| Compound | Symmetry | System | experiment | Functional | Result |
|---|---|---|---|---|---|
| Dy3Ni6Al2 | Im-3m | - | volume 16.12 Å³/atom (diffraction) | PBE | cell volume per atom 16.0 Å^3/atom |
| ordered Sn₀.₄Ge₀.₆Te | No. 12 | - | - | MACE-MPA-0 (machine-learned potential) | cell volume per atom 29.2 Å^3/atom |
| LuOs₃B₂ | No. 191 | -1.6% biaxial strain in the (10-10) plane | unstrained LuOs3B2 (P6/mmm): volume 13.16 Å³/atom (diffraction) | PBEsol | cell volume per atom 12.7 Å^3/atom |
| MnNiAl | No. 194 | - | - | revPBE | total magnetic moment per atom 1.08 μB per atom |